Calculated properties

compound  symmetry  system  theory  remark  result  lab value
O<sub>8</sub>Ti<sub>3</sub>Zr  No. 21  +2% [001] uniaxial strain  DFT-PBE  doubtful  directional harmonic mean hole mass ⟨1/m<sub>h</sub>*⟩⁻¹ 2.552 m0  -
Bi<sub>2</sub>CaMg<sub>2</sub>  No. 164  -  DFT-PBE  -  directional harmonic mean hole mass ⟨1/m<sub>h</sub>*⟩⁻¹ 0.101 m0  hole mass 0.46 m_e (single crystal, density-of-states mass from room-temperature Seebeck and Hall data)
MgGeSn2O6  R3  -  mBJ  -  directional harmonic mean hole mass ⟨1/m<sub>h</sub>*⟩⁻¹ 2.165 m0  -
WMo3S8  P63/mmc  -  rev-vdW-DF2  -  directional harmonic mean hole mass ⟨1/m<sub>h</sub>*⟩⁻¹ 0.738 m0; modulus of rigidity (Hill average) 42.88 GPa; VRH Young's modulus 105.0 GPa; highest zone-center phonon frequency of the computed cell 462.2 cm⁻¹; total energy with respect to the Pmm2-ordered phase -0.385 meV/atom; Poisson's ratio (Hill) 0.224  -
4H-SZn  -  +1.5% biaxial strain parallel to (0001)  DFT-PBE  -  directional harmonic mean hole mass ⟨1/m<sub>h</sub>*⟩⁻¹ 0.401 m0; ΔE vs. the undeformed cell 3.640 meV/atom; average in-plane stress (σ<sub>xx</sub> + σ<sub>yy</sub>)/2 (tensile > 0) 2.071 GPa  unstrained SZn (wurtzite, P63mc): hole mass 0.6 m_e
AlAs  -  +1.6% (110) biaxial strain, out-of-plane dimension fixed  RPBE  -  directional harmonic mean hole mass ⟨1/m<sub>h</sub>*⟩⁻¹ 0.204 m0; ΔE vs. the undeformed cell 6.306 meV/atom; average in-plane stress (σ<sub>xx</sub> + σ<sub>yy</sub>)/2 (tensile > 0) 2.345 GPa  -
KTaO3  Pm-3m  +2.4% biaxial strain in the (111) plane, other dimensions held  revPBE  doubtful  directional harmonic mean hole mass ⟨1/m<sub>h</sub>*⟩⁻¹ 1.548 m0  -
BrCl<sub>3</sub>Ni<sub>2</sub>  No. 12  +3% biaxial strain parallel to (001)  DFT-r2SCAN  -  directional harmonic mean hole mass ⟨1/m<sub>h</sub>*⟩⁻¹ 1.105 m0; maximum site-projected spin moment 1.582 Bohr magnetons  -
Ca<sub>3</sub>F<sub>3</sub>P  No. 221  -  DFT-r2SCAN  -  directional harmonic mean hole mass ⟨1/m<sub>h</sub>*⟩⁻¹ 0.513 m0  -
GeLi<sub>2</sub>O<sub>3</sub>  No. 36  +0.5% biaxial strain parallel to (010)  DFT-r2SCAN  doubtful  directional harmonic mean hole mass ⟨1/m<sub>h</sub>*⟩⁻¹ 2.900 m0  -
tetragonal BaCaTi2O6  P4/mmm  +1.5% biaxial strain in the (110) plane  DFT-r2SCAN  doubtful  directional harmonic mean hole mass ⟨1/m<sub>h</sub>*⟩⁻¹ 1.247 m0  -
Sc2InGaS6  R3  -  DFT (LDA)  -  directional harmonic mean hole mass ⟨1/m<sub>h</sub>*⟩⁻¹ 0.810 m0  -